{"formula": "graphite (C)", "sg": "P6_3/mmc, hexagonal", "case": "+1% biaxial strain in the (0001) plane", "xc": "r²SCAN+rVV10", "volume [Å³ per atom]": 8.9, "experimental value": "unstrained C (P63/mmc): volume 8.82 Å³/atom (diffraction)"}
{"formula": "SnSi2", "sg": "I4/mmm", "xc": "PET-OMAD-S (machine-learned potential)", "volume [Å³ per atom]": 18.8}
{"formula": "ordered Cd0.75Hg0.25Te", "sg": "Cm, monoclinic", "case": "-1% biaxial strain in the (010) plane", "xc": "DFT-PBEsol", "volume [Å³ per atom]": 34.0}
{"formula": "Cu7LiO4", "sg": "P2/m, monoclinic", "xc": "WC", "volume [Å³ per atom]": 12.4}
{"formula": "Sn3GeO8", "sg": "Pmmm", "xc": "DFT-PBEsol", "volume [Å³ per atom]": 11.9}
{"formula": "CdZnS2", "sg": "P3m1", "xc": "DFT-PBEsol", "volume [Å³ per atom]": 22.0}
{"formula": "SbBr4", "sg": "Cmmm, orthorhombic", "xc": "PBE+D3(BJ)", "volume [Å³ per atom]": 32.1}
{"formula": "Fe2Ca3O6", "sg": "I4/mmm, tetragonal", "xc": "PET-OMat-S (machine-learned potential)", "volume [Å³ per atom]": 13.0}
{"formula": "Al3ScO6", "sg": "P-3m1, trigonal", "xc": "PET-MAD-S 1.6 (machine-learned potential)", "volume [Å³ per atom]": 9.7}
{"formula": "ZrSiC2", "sg": "R3m, rhombohedral", "case": "-0.8% uniaxial strain along [0001]", "xc": "PET-MAD-S 1.6 (machine-learned potential)", "volume [Å³ per atom]": 13.3}
{"formula": "PdCrOSe", "sg": "Pm, monoclinic", "case": "+1.5% uniaxial strain along [100]", "xc": "DFT (LDA)", "volume [Å³ per atom]": 13.6}
{"formula": "Sn2ZrBa3O9", "sg": "P-3m1, trigonal", "xc": "MACE-MPA-0 (machine-learned potential)", "volume [Å³ per atom]": 14.9}
{"formula": "zinc-blende AlP", "sg": "F-43m, cubic", "xc": "r²SCAN+D3(BJ)", "volume [Å³ per atom]": 20.3}
{"formula": "Zn2CdS2Te", "sg": "P3m1, trigonal", "case": "+1% biaxial strain in the (11-20) plane", "xc": "PET-OMat-S (machine-learned potential)", "volume [Å³ per atom]": 25.3}
{"formula": "ordered Mg0.5Hg0.5I2", "sg": "P-4m2, tetragonal", "case": "-1.5% biaxial strain in the (001) plane", "xc": "CHGNet 0.3.0+D3(BJ) (machine-learned potential)", "volume [Å³ per atom]": 38.8}
{"formula": "Al3As2Sb", "sg": "P3m1, trigonal", "case": "+0.5% biaxial strain in the (0001) plane", "xc": "DFT (LDA)", "volume [Å³ per atom]": 24.5}
{"formula": "NbTi3HfN5", "sg": "R3m, rhombohedral", "case": "-0.5% biaxial strain in the (0001) plane", "xc": "SevenNet-0 (machine-learned potential)", "volume [Å³ per atom]": 10.3}
{"formula": "Ni3Pd3GeSi2", "sg": "Pm, monoclinic", "case": "+1.5% uniaxial strain along [100]", "xc": "DFT-PBEsol", "volume [Å³ per atom]": 12.8}
{"formula": "CaGeSn2O6", "sg": "P4/mmm, tetragonal", "xc": "DFT (r2SCAN)", "volume [Å³ per atom]": 13.0}
{"formula": "Zr4C3N", "sg": "Pm-3m, cubic", "xc": "DFT-PBEsol", "volume [Å³ per atom]": 12.4}
{"formula": "Zn5CdS4Se2", "sg": "P3m1, trigonal", "xc": "MACE-MPA-0+D3(BJ) (machine-learned potential)", "volume [Å³ per atom]": 21.5}
{"formula": "AlN", "sg": "Fm-3m", "case": "-4.5% biaxial strain in the (110) plane", "xc": "DFT-PBE", "volume [Å³ per atom]": 7.8, "experimental value": "unstrained AlN (P63mc): volume 10.43 Å³/atom (diffraction)"}
{"formula": "Bi2NiRu", "sg": "P-3m1, trigonal", "xc": "MACE-MPA-0 (machine-learned potential)", "volume [Å³ per atom]": 20.2}
{"formula": "W3MoS6Se2", "sg": "Cm, monoclinic", "case": "+1.6% uniaxial strain along [001]", "xc": "PBE+D3(BJ)", "volume [Å³ per atom]": 18.1}
{"formula": "ordered GaAs0.75Sb0.25", "sg": "Amm2, orthorhombic", "xc": "DFT (r2SCAN)", "volume [Å³ per atom]": 24.3}
{"formula": "Fe2Hg2Zn9", "sg": "I-43m", "xc": "DFT-PBE", "volume [Å³ per atom]": 15.4}
{"formula": "CsBrF6", "sg": "R-3, rhombohedral", "xc": "DFT-PBEsol", "volume [Å³ per atom]": 18.3, "experimental value": "volume 17.48 Å³/atom (diffraction)"}
{"formula": "ordered AlP0.5As0.5", "sg": "R3m, rhombohedral", "case": "-1% biaxial strain in the (0001) plane", "xc": "DFT-PBEsol", "volume [Å³ per atom]": 21.3}
{"formula": "CuNi2Co", "sg": "Cmmm, orthorhombic", "xc": "DFT (LDA)", "volume [Å³ per atom]": 10.2}
{"formula": "L10 FeNi", "xc": "DFT-PBEsol", "volume [Å³ per atom]": 10.8, "experimental value": "volume 11.49 Å³/atom (diffraction)"}
{"formula": "β-tin Si", "sg": "I4_1/amd, tetragonal", "xc": "DFT-PBEsol", "volume [Å³ per atom]": 15.1, "experimental value": "Si (Fd-3m): volume 20.02 Å³/atom (298 K, diffraction)"}
{"formula": "ordered Ga0.2Al0.8Sb", "sg": "Imm2, orthorhombic", "case": "+0.75% biaxial strain in the (100) plane", "xc": "PET-MAD-S 1.6 (machine-learned potential)", "volume [Å³ per atom]": 29.7}